rock-salt BaS in Fm-3m, -0.5% biaxial strain in the (001) plane by r²SCAN+D3(BJ) → cell volume per atom 32.6 Å3/atom [observed: unstrained BaS (Fm-3m): volume = 32.58 Å³/atom (diffraction)]
LuBS3 in R-3c by PET-OMAD-S (machine-learned potential) → cell volume per atom 20.6 Å3/atom
akimotoite (MgSiO3) in R-3, at 9 GPa by DFT-PBEsol (remark: without LO-TO splitting) → maximum zone-center phonon frequency (no LO-TO splitting) 816 cm⁻¹ [observed: MgSiO3 (R-3) at ambient pressure: highest zone-centre phonon = 802 cm⁻¹ (powder, 293 K, Raman spectroscopy)]
hexagonal-diamond Ge in P63/mmc by GFN1-xTB (tight binding) → cell volume per atom 24.3 Å3/atom [observed: Ge (Fd-3m): volume = 22.64 Å³/atom (298 K, diffraction)]